Computed values

Crystal	Space group	Theory	Theoretical band gap [eV]	experiment
M'-type YbTaO$_{4}$	-	r2SCAN	0.94	-
tetragonal LuOCl	P4/nmm, #129	HSE06	6.58	-
cubic Sc$_{2}$H	Pn$\bar{3}$m, #224	PBE	0.00	-
rhombohedral Sc$_{2}$Cr$_{3}$O$_{12}$	R32, #155	r2SCAN+U	2.53	-
hexagonal CsCaCl$_{3}$	P6$_{3}$/mmc, #194	GW (G0W0 from r2SCAN)	8.73	-
rhombohedral CsLuO$_{2}$	R$\bar{3}$m, #166	HSE06	3.79	-
cubic perovskite LaNiO$_{3}$	-	r2SCAN	0.00	LaNiO3 (R-3c): band gap = 0 eV (a metal, no gap)
tetragonal Li$_{2}$(BF$_{4}$)F	I4$_{1}$/amd, #141	GW (G0W0 from r2SCAN)	13.27	-
tetragonal Cs$_{8}$Mn$_{5}$F$_{24}$	P4/mmm, #123	r2SCAN+U	0.89	-
orthorhombic CsPb$_{2}$InSe$_{4}$	Cmcm, #63	r2SCAN+rVV10	0.74	-
trigonal LiBF$_{4}$	P3$_{1}$21, #152	HSE06	10.86	-
orthorhombic (NH$_{4}$)$_{2}$B$_{4}$O$_{7}$·H$_{2}$O	Fdd2, #43	an optimally tuned hybrid	8.61	-
RbOH	Amm2	r2SCAN	3.91	-
tetragonal CsSrTeCl	P4/nmm, #129	HSE06	2.84	-
tetragonal CsFeF$_{3}$	I4/mcm, #140	r2SCAN+U	3.70	-
Nb3N5	C2/m	r2SCAN	1.65	-
orthorhombic CoMnS$_{2}$	Pmc2$_{1}$, #26	HSE06	1.98	-
tetragonal NaLiBa$_{2}$H$_{6}$	P4mm, #99	r2SCAN	2.41	-
hexagonal Fe$_{3}$Si	P6$_{3}$/mmc, #194	r2SCAN	0.00	Fe3Si (Fm-3m): band gap = 0 eV (metallic, no gap)
monoclinic NaBO$_{2}$	P2$_{1}$/c, #14	HSE06	6.05	-
orthorhombic PbZn$_{2}$O$_{4}$	Imma, #74	r2SCAN	0.55	-
rhombohedral K$_{2}$Sr$_{8}$O$_{9}$	R$\bar{3}$m, #166	HSE06	1.35	-
cubic Cs$_{2}$KMoF$_{6}$	Fm$\bar{3}$m, #225	HSE06	4.40	-
orthorhombic Y$_{2}$NiAl	Amm2, #38	r2SCAN	0.00	-